Computed values

With r²SCAN, we obtain for tetragonal double perovskite barium holmium tantalate a volume of 15.0 A^3/atom.

Calculations on Hg$_3$S$_2$Se (space group Cc, No. 9) with Boltzmann equation in the hybrid HSE06 yield a mean frequency-normalised phonon linewidth at 300 K from HSE06 Boltzmann transport of 7.08 %.

With r2SCAN, at 300 K with vibrations, we obtain for O$_8$Ta$_2$Zn$_3$ (space group C2/c, No. 15) a r2SCAN volume at 300 K including vibrational effects of 12.31 A^3/atom. When it is measured, the volume is 12.26 Å³/atom (diffraction).

Calculations on Co2TiGe (space group Fm-3m) with r2SCAN, for the best-conducting or the mean polarisation (remark: above a zero of ε1 at 0.59 eV that is too damped to count) yield a lowest plasmon energy (best-conducting or mean polarization) of 17.87 eV.